silicon by spline MEAM (force field) → incompressibility 97 GPa [experiment: bulk modulus 99 GPa (experimental reference value)]
hafnium germanate (I41md, no. 109) by r²SCAN → incompressibility 225 GPa [experiment: HfGeO4 (I41/a): bulk modulus 242 GPa (high-pressure angle-dispersive powder X-ray diffraction)]
InGa2N3 (P3m1, no. 156) by PET-OMat-S+D3(BJ) (machine-learned potential) → incompressibility 152 GPa
half-Heusler TiPdSn (F-43m) by PET-MAD-S 1.6 (machine-learned potential) → incompressibility 119 GPa
AlSb (F-43m), on the lattice of GaSb by GGA-PBEsol → incompressibility 61 GPa [experiment: unstrained AlSb (zincblende, F-43m): bulk modulus 59 GPa]
BaPbNb2O6 (Fm-3m, no. 225) by GGA-PBE → incompressibility 174 GPa
MnHI (P63/mmc, no. 194) by SevenNet-0 (machine-learned potential) → incompressibility 24 GPa
lithium arsenide (Fm-3m, no. 225) by vdW-DF-C09 → incompressibility 43 GPa